Simulation summary

MACE-MPA-0 (machine-learned potential) run on YbSi [Cmcm] (remark: without LO-TO splitting) finished: ω_max(Γ) = 359 cm^-1
PBE+D3(BJ) run on SnGe [Pmma], +2.25% shear strain between [100] and [010] (remark: without LO-TO splitting) finished: ω_max(Γ) = 225 cm^-1
PBE run on LaYAl2O6 [R32], -1.5% biaxial strain in the (0001) plane (remark: without LO-TO splitting) finished: ω_max(Γ) = 758 cm^-1
PET-MAD-S 1.6 (machine-learned potential) run on rutile TiO2 [#136], at p = 4.5 GPa (remark: without LO-TO splitting) finished: ω_max(Γ) = 807 cm^-1 [observed: TiO2 (rutile, P42/mnm) at ambient pressure: highest zone-centre phonon 826 cm⁻¹ (B2g, highest Raman-active mode)]
r2SCAN run on KCdSb [P4/nmm], +3% biaxial strain in the (001) plane (remark: without LO-TO splitting) finished: ω_max(Γ) = 137 cm^-1
SevenNet-0 (machine-learned potential) run on tetragonal ordered Ba0.5Sr0.5PbO3 [#123] (remark: without LO-TO splitting) finished: ω_max(Γ) = 587 cm^-1
LDA run on MoSSe, ultrathin sheet (remark: without LO-TO splitting) finished: ω_max(Γ) = 446 cm^-1
PBEsol run on tetragonal ZrTaCN [#123] (remark: without LO-TO splitting) finished: ω_max(Γ) = 616 cm^-1
PBEsol run on β-SbO2 [#15], under uniaxial strain of -1.5% in the [100] direction (remark: without LO-TO splitting) finished: ω_max(Γ) = 759 cm^-1
r2SCAN run on marcasite-type OsSb2, +2% strain along the [100] axis, no transverse cell relaxation (remark: without LO-TO splitting) finished: ω_max(Γ) = 226 cm^-1
PBE run on tetragonal ordered PbHf0.5Ti0.5O3 [#99], (100) biaxial strain, ε = -1.5% (remark: without LO-TO splitting) finished: ω_max(Γ) = 762 cm^-1
PBE run on rhombohedral ordered Mg0.2Cd0.2Zn0.6O [#160] (remark: without LO-TO splitting) finished: ω_max(Γ) = 601 cm^-1
SevenNet-l3i5 (machine-learned potential) run on orthorhombic yttrium scandium gallium nitride (YScGaN3) [#44] (remark: without LO-TO splitting) finished: ω_max(Γ) = 593 cm^-1
MACE-MPA-0 (machine-learned potential) run on rhombohedral Pt-Rh-Al compound Pt3RhAl4 [#146] (remark: without LO-TO splitting) finished: ω_max(Γ) = 320 cm^-1
PBE run on trigonal ordered Al0.5Ga0.5N [#156], keeping the AlInN2 lattice (remark: without LO-TO splitting) finished: ω_max(Γ) = 552 cm^-1
PBEsol run on orthorhombic ordered Hf0.5Zr0.5O2 [#59], (001) biaxial strain, ε = +1% (remark: without LO-TO splitting) finished: ω_max(Γ) = 648 cm^-1
r2SCAN run on cubic CaTiO3 [Pm-3m] (remark: without LO-TO splitting) finished: ω_max(Γ) = 589 cm^-1
PBEsol run on sulvanite (Cu3VS4) (remark: without LO-TO splitting) finished: ω_max(Γ) = 452 cm^-1
PBE run on tetragonal Mg2PbSbBr3 [#123] (remark: without LO-TO splitting) finished: ω_max(Γ) = 226 cm^-1
PET-OMat-S (machine-learned potential) run on rhombohedral ordered HgS0.2Te0.8 [#160] (remark: without LO-TO splitting) finished: ω_max(Γ) = 222 cm^-1
LDA run on tetragonal ordered Rb0.25Cs0.75Br0.25I0.25Cl0.5 [#123] (remark: without LO-TO splitting) finished: ω_max(Γ) = 127 cm^-1
GFN1-xTB (tight binding) run on delta-VN (remark: without LO-TO splitting) finished: ω_max(Γ) = 350 cm^-1
PET-OMAD-S+D3(BJ) (machine-learned potential) run on PbSiP2 [R3m], at 1 GPa (remark: without LO-TO splitting) finished: ω_max(Γ) = 526 cm^-1
PBE run on HfSn3O8 [P2], on the lattice of HfTi3O8 (remark: without LO-TO splitting) finished: ω_max(Γ) = 824 cm^-1
MACE-MPA-0 (machine-learned potential) run on monoclinic MoSi3C4 [#8] (remark: without LO-TO splitting) finished: ω_max(Γ) = 788 cm^-1
PBE run on cubic Ni-Cu compound NiCu [#221], keeping the NiAl lattice (remark: without LO-TO splitting) finished: ω_max(Γ) = 230 cm^-1
GFN1-xTB (tight binding) run on orthorhombic ordered Si0.5Ge0.5 [#40], under uniaxial strain of -0.8% in the [100] direction (remark: without LO-TO splitting) finished: ω_max(Γ) = 436 cm^-1 [observed: Si0.5Ge0.5 (diamond-type random alloy, Fd-3m): highest zone-centre phonon 490 cm⁻¹ (film, 300 K, Raman scattering)]
RPBE run on tetragonal ordered InP0.5As0.5 [#115] (remark: without LO-TO splitting) finished: ω_max(Γ) = 272 cm^-1
SevenNet-0+D3(BJ) (machine-learned potential) run on rhombohedral bismuth scandium oxide (BiSc3O6) [#146] (remark: without LO-TO splitting) finished: ω_max(Γ) = 627 cm^-1
AM05 run on rock-salt HfC [Fm-3m], +1.5% uniaxial strain along [001], other dimensions held (remark: doubtful: the differences between the cells may be largely numerical noise or rounding; without LO-TO splitting) finished: ω_max(Γ) = 462 cm^-1
PET-OMat-S (machine-learned potential) run on tetragonal manganese copper telluride (MnCuTe2) [#123] (remark: without LO-TO splitting) finished: ω_max(Γ) = 159 cm^-1
PET-OMat-S (machine-learned potential) run on cubic niobium iron antimonide (NbFeSb) [#216], shear strain of +4.5% between the [001] and [110] directions (remark: without LO-TO splitting) finished: ω_max(Γ) = 278 cm^-1